Simulation summary

SnMgO2 in Pmm2, Ge-on-Sn substitution (site 1 of 2), 1 of 6 replaced by optB88-vdW (remark: doubtful: this method may have relaxed the cell to another structure than the given one) => substitution energy 0.43 eV
LiYS2 in I41/amd by GGA-PBEsol => computed band gap 1.79 eV
Al2CuAg3 (110) in P4mm, d_slab = 6.4 Å by DFT-LDA => work function 4.61 eV
ZrHf3S3Se5 in P1, Cl-on-Se substitution (site 1 of 5), 1 of 10 replaced by rev-vdW-DF2 (remark: doubtful) => net spin moment of the cell 0.327 μB, largest spin moment on one atom 0.069 μB
AuIr2La3Mg3 (10-10) in P-62m, d_slab = 13.1 Å by GGA-PBEsol => work function 2.60 eV
Ta2Be17 in R-3m, neutral Ta vacancy, cell size N_atoms = 38 by revTPSS => density of states within about 0.4 eV of the Fermi level 0.181 states/eV per atom
Sc8InS4 in I4/m by GGA-PBEsol => density of states within about 0.4 eV of the Fermi level 0.663 states/eV per atom, shear modulus (Hill average) 39.49 GPa, Young's modulus (Hill average) 102.1 GPa, elastic constant C11 121.4 GPa, elastic constant C12 65.85 GPa, elastic constant C13 53.00 GPa
TaHf2Si2 (100) in P4/mbm, d_slab = 10.2 Å by rMS-RPBEl => work function 3.80 eV
CrRh3 in I4/mmm, (100) surface, 5.6 Å film by TASK (remark: doubtful) => density of states within about 0.2 eV of the Fermi level 1.010 states/eV per atom, spin polarisation near the Fermi level 39.35 %, largest spin moment on one atom 3.820 μB
La2Pt6Pd2P in Cm, neutral Pt vacancy (8-fold site), 33-atom cell by r²SCAN => density of states within about 0.4 eV of the Fermi level 0.455 states/eV per atom
AlMn2B2 MAB phase by GGA-PBEsol => density of states within about 0.4 eV of the Fermi level 0.592 states/eV per atom, spin polarisation near the Fermi level 14.99 %, largest spin moment on one atom 0.353 μB [measured: ordered moment = 0.71 μB (for Mn, at 1.6 K, by neutron diffraction)]
Mn2CaSb2 in P-3m1 by GGA-PBEsol (remark: not the ground state) => lattice constant a 4.173 Å, lattice constant c 7.601 Å, density 5.701 g/cm³, mean distance to the nearest neighbour 2.702 Å, shortest distance between two atoms 2.594 Å [measured: a = 4.536, c = 7.493 Å (single crystal, single-crystal XRD)]
EuGe2-type BaSi2, W-on-Ba substitution, 1 of 9 replaced by GGA-PBEsol => substitution energy 3.97 eV
2H-MoSe2, Pd-on-Mo substitution, 1 of 8 replaced by r²SCAN+D3(BJ) => computed gap between filled and empty levels 0.000 eV
TiTe2 in R-3m, nanosheet, 4L by HSE06+D3(BJ) => computed band gap 0.00 eV [measured: bulk TiTe2 (P-3m1): band gap = 0 eV (metallic, no gap)]
W3Fe in Fm-3m by r²SCAN => density of states within about 0.4 eV of the Fermi level 0.609 states/eV per atom, spin polarisation near the Fermi level 27.45 %, largest spin moment on one atom 2.520 μB
ε-Mn4N by PBEsol+DMFT => largest lasting moment of a d shell in the paramagnet 3.868 μB, largest instantaneous moment of a d shell 3.957 μB
Al7Ti in P2/m, Zr-on-Ti substitution, 1 of 4 replaced by HSE => density of states within about 0.4 eV of the Fermi level 0.363 states/eV per atom
Ti2C in Fd-3m by N12 => density of states within about 0.4 eV of the Fermi level 0.555 states/eV per atom
Au5Ba2As3 in P-4m2, neutral Kr at an interstitial site, cell size N_atoms = 30 by r²SCAN+SOC => density of states within about 0.4 eV of the Fermi level 0.280 states/eV per atom
Rh3V in P63/mmc by r²SCAN+rVV10 => volume 13.3 Å³/atom [measured: Rh3V (Pm-3m): volume = 13.66 Å³/atom (diffraction)]
V2Ru3Ge2 in R3m, (11-20) surface, 10.4 Å film by GGA-PBEsol => work function 4.60 eV
RuS in P4/nmm, sheet, 2 layers by r²SCAN+rVV10+SOC => work function 4.83 eV
Pt6Ni5Al in C2/m, (100) surface, 12.9 Å film by HSE12 (remark: doubtful) => work function 4.73 eV